Calculated properties

When Al6TaW (space group #12) is calculated with PBEsol, the volume per atom is 15.2 A^3/atom.

We ran rVV10 on HfS3 (space group #11) (uniaxially strained by +3% along [010]) and found that its volume per atom is 21.3 A^3/atom.

We ran r2SCAN on NbRh (space group P4/mmm) (+1.6% biaxial strain in the (100) plane) and found that its volume per atom is 15.9 A^3/atom. When unstrained NbRh (P4/mmm) is measured, the volume is 15.38 Å³/atom (diffraction).

When O5Ta2 (space group #59) (uniaxially strained by +1% along [001]) is calculated with PET-MAD-S 1.6 (machine-learned potential), the directionally averaged lattice thermal conductivity κL at 300 K is 9.595 W m⁻¹ K⁻¹ and the κl,avg (300 K, no isotope scattering) is 9.599 W m⁻¹ K⁻¹. Measurements on O5Ta2 (phase not stated) find a thermal conductivity of 0.12 W/(m K) (cross-plane, 0.5-2.0 um sputtered film on silicon).